Simulation summary

## cubic NiLaO₃
r2SCAN+rVV10 results
remark: doubtful: it includes the strain energy of another functional's geometry
E_f: -2.56 eV/atom

## FeTe (P6₃/mmc)
RPA@PBEsol results
remark: doubtful: it includes the strain energy of another functional's geometry
E_f: -0.02 eV/atom

## Cd₅NiTi₂ (I4/mmm)
AM05 results
density of states within about 0.2 eV of the Fermi energy: 0.804 states/eV per atom

## ZrOs2Sn (Fm-3m)
PBEsol results
minimum optical phonon frequency ω_min at the Γ point (imaginary modes negative): 166.3 cm-1

## UNaK₂Cl₆ (Fm3̄m)
HSE06 results
total magnetic moment per atom: 0.30 Bohr magnetons per atom

## Ge₂AlTaO₆ (R3̄), R3̄-ordered, unlike-pair fraction 100%
GAM results
calculated bandgap energy: 2.22 eV

## Ni₂RhRu₇ (P3m1)
HSE06 results
density of states within about 0.2 eV of the Fermi energy: 0.682 states/eV per atom

## Ta (Pm3̄n)
PBEsol results
density of states within about 0.2 eV of the Fermi energy: 1.039 states/eV per atom
G_VRH: 58.97 GPa
Young's modulus (Voigt–Reuss–Hill average): 161.5 GPa
elastic constant C11: 297.9 GPa
elastic constant C12: 160.8 GPa
elastic constant C44: 53.33 GPa
observed: Ta (Im-3m): shear modulus = 70 GPa, Young's modulus = 186 GPa (wire)

## PbCdSSe (R3m)
r2SCAN results
orientationally averaged effective hole mass (harmonic average): 0.765 m₀

## Hg₃Cd₅S₈ (P3m1), biaxial ε∥ = +0.8%, (112̄0) plane
r2SCAN results
volume: 25.9 Å³/atom

## NiBa₂F₆ (P3̄m1)
r2SCAN results
total magnetic moment per atom: 0.22 Bohr magnetons per atom

## La₂SbS (Imma)
MACE-MPA-0 (machine-learned potential) results
minimum optical phonon frequency ω_min at the Γ point (imaginary modes negative): 50.20 cm-1

## Cs₂GeCl₂At₂ (I4/mmm)
TASK results
calculated bandgap energy: 2.21 eV

## Ge₇S₆Te (R3̄m)
PET-MAD-S 1.6 (machine-learned potential) results
volume: 20.9 Å³/atom

## L21 Fe₂MnSi, biaxial ε∥ = +3%, (001) plane
LDA results
density of states within about 0.2 eV of the Fermi energy: 0.784 states/eV per atom
Fermi-surface average of vF: 1.526 10⁵ m/s
near-EF spin polarization: 88.00 %
largest local spin magnetic moment μ_spin: 2.252 μB
strain energy: 10.65 meV/atom
average in-plane stress (σxx + σyy)/2 (tensile > 0): 7.983 GPa

## Cu₃Ni₄Co (P2/m)
PBEsol+DMFT results
largest paramagnetic-state d-shell local moment at long times: 1.176 μB
largest instantaneous d-shell magnetic moment: 1.681 μB
quasiparticle mass renormalisation: 2.517

## BiScCa₂O₆ (Fm3̄m)
vdW-DF3-opt1 results
volume: 13.6 Å³/atom

## V₂Sc (P6/mmm), biaxial ε∥ = +1%, (0001) plane
r2SCAN results
volume: 16.6 Å³/atom

## SnCa₃F₂ (Cmcm), at 1.5 gigapascals
HSE06 results
unit-cell parameter a: 8.929 Å
unit cell dimension b: 11.50 Å
unit-cell edge length c: 5.244 Å
density: 3.416 g/cm3
mean distance to the closest neighbouring atom: 2.446 Å
shortest Sn–neighbor distance in the first coordination shell: 3.305 Å

## FeTeMoO6 (P21212)
HSE06 results
remark: not the ground state
largest local spin magnetic moment μ_spin: 3.576 μB

## AlAu₆Y₂ (C2/m)
SCAN results
remark: doubtful: it includes the strain energy of another functional's geometry
E_f: -0.87 eV/atom

## In3Al3P4As2 (P3m1)
DD-r2SCANH results
calculated minimum direct band gap: 1.989 eV

## Cu₂PdCo₅ (R3m)
SevenNet-l3i5 (machine-learned potential) results
elastic constant C44: 50.59 GPa
νH: 0.352
isotropic aggregate VP: 5.453 km s⁻¹
transverse sound velocity vt of the polycrystalline aggregate: 2.607 km s⁻¹
θD from the mean sound velocity: 383.3 K

## HgMg₂S₂Te (Cm)
PET-MAD-S 1.6 (machine-learned potential) results
remark: without LO-TO splitting
highest-frequency Γ mode without LO–TO splitting: 352 cm-1

## Ir₇CoZn₄ (C2)
PBEsol results
density of states within about 0.4 eV of the Fermi energy: 0.956 states/eV per atom
near-EF spin polarization: -0.33 %
largest local spin magnetic moment μ_spin: 1.480 μB

## Ni₃Pt₄Cu (I4/mmm)
r2SCAN results
total magnetic moment per atom: 0.52 Bohr magnetons per atom

## stannite-type ZnCu₂GeTe₄, biaxial ε∥ = -0.5%, (110) plane
r2SCAN results
out-of-plane strain normal to (110): 0.380 %

## rutile VO₂ (P4₂/mnm), +−+− spin arrangement
WC results
calculated bandgap energy: 0.00 eV
observed: VO2 (phase not stated): band gap = 0.6 eV (approximate value)

## SiO2 (P6322)
PBEsol results
volume: 15.9 Å³/atom
observed: SiO2 (P3121): volume = 12.58 Å³/atom (diffraction)

## Ge₂SnC₂ (C2/m)
PET-OMAD-S (machine-learned potential) results
remark: doubtful: it relaxed to a cell whose proportions differ from the given one's by over 8%
volume: 14.8 Å³/atom

## MgFePd6 (Cmmm)
EAM (force field) results
transverse sound velocity vt of the polycrystalline aggregate: 1.897 km s⁻¹
θD from the mean sound velocity: 258.9 K

## ZnAuCsSe₂ (Cmme)
r2SCAN+D4 results
volume: 28.7 Å³/atom